Within DFT (r2SCAN), Pd8TeS [P-4] ((001) in-plane biaxial strain of -2.4%) is found to have a volume of 15.9 Å³/atom.

Sr2PdZn [R3m] was studied in hybrid DFT (HSE06), where its volume equals 34.1 Å³/atom.

Within r2SCAN+D3(BJ)-ATM, ScAsO3 [R3m] is found to have a volume of 14.4 Å³/atom.

L21 TaCo2Ga ((001) in-plane biaxial strain of -2.4%) was studied in hybrid DFT (HSE06), where its volume equals 12.8 Å³/atom. In experiments on unstrained TaCo2Ga (Fm-3m), the volume is 12.99 Å³/atom (diffraction).

Within hybrid DFT (HSE06), BaMgTe2 [Cmcm] is found to have a volume of 36.8 Å³/atom.

Within DFT (LDA), Zn3CdO4 [Pmmm] is found to have a volume of 10.1 Å³/atom.

Within vdW-DF2, OsSi4As4 [P1] is found to have a volume of 21.1 Å³/atom.

Within DFT (PBEsol), 8H-SiC [P63mc] (+3% uniaxial strain along [0001]) is found to have a volume of 10.6 Å³/atom. In the lab, unstrained SiC (8-layer polytype, P63mc) shows a volume of 10.34 Å³/atom (diffraction).

Within DFT (r2SCAN), ScAuGe [F-43m] is found to have a volume of 20.2 Å³/atom. When ScAuGe (P63mc) is measured, the volume is 18.34 Å³/atom (diffraction).

Within HISS, PbSi2CGe2 [P3m1] is found to have a volume of 19.8 Å³/atom.

MoNiGa [I4mm] was studied in DFT (LDA), where its volume equals 12.7 Å³/atom.

Within rSCAN, rock-salt PbSe [Fm-3m] is found to have a volume of 29.4 Å³/atom. Experimentally, PbSe (Fm-3m) has a volume of 28.71 Å³/atom (diffraction).

Within DFT (PBEsol), OsPSb [Pmn21] is found to have a volume of 17.8 Å³/atom.

W4AlC [I422] was studied in DFT (PBEsol), where its volume equals 13.3 Å³/atom.

GaSb [Fm-3m] was studied in HISS, where its volume equals 23.3 Å³/atom.

rhombohedral Al4C3 was studied in hybrid DFT (HSE06), where its volume equals 11.4 Å³/atom. Experimentally, it has a volume of 11.42 Å³/atom (diffraction).

BeZnGe2P2As2 [P1] was studied in DFT (PBEsol), where its volume equals 19.6 Å³/atom.

Within hybrid DFT (HSE06), Sr2Ge3Al [P-6m2] is found to have a volume of 25.4 Å³/atom.

Within MACE-MPA-0 (machine-learned potential), InGa4P2As3 [R3m] ((0001) in-plane biaxial strain of +2.4%) is found to have a volume of 24.5 Å³/atom.

Zr3Au2Ga [P4/mmm] was studied in OFR2, where its volume equals 18.7 Å³/atom.

Ga3AlP2N2 [Pmm2] was studied in PET-OMat-S (machine-learned potential), where its volume equals 15.7 Å³/atom.

Ga2Al5As5Bi2 [R3m] was studied in DFT (PBEsol), where its volume equals 25.1 Å³/atom.

Ti6Ga2C [P4/mmm] was studied in DFT (LDA), where its volume equals 14.3 Å³/atom.

GaGeBi [R-3m] was studied in hybrid DFT (HSE06), where its volume equals 29.0 Å³/atom.